Simulation summary

Within HSE06@PBE, BaSiN₂ (Cmce) is found to have a calculated smallest direct gap of 4.322 eV. In the lab, it shows an optical gap of 4.1 eV (roughly, at an unstated temperature).
An ultrathin sheet of In₃Ga₃Se₅Te (Cm) (N = 2 layers) was studied in PBE0@PBE, where its calculated smallest direct gap equals 2.480 eV.
The (11-20) surface of delafossite AgInO2 (R-3m) (9.8 Å film) was studied in r2SCAN, where its calculated smallest direct gap equals 0.826 eV. Experiment gives bulk AgInO2 (3-layer polytype, R-3m) a smallest direct gap of 3.0 eV (powder, diffuse reflectance).
The (001) facet of ordered Ge₀.₅Si₀.₅O₂ (P2₁) (21.4 Å thin film) was studied in PBE0@PBE, where its calculated smallest direct gap equals 5.257 eV.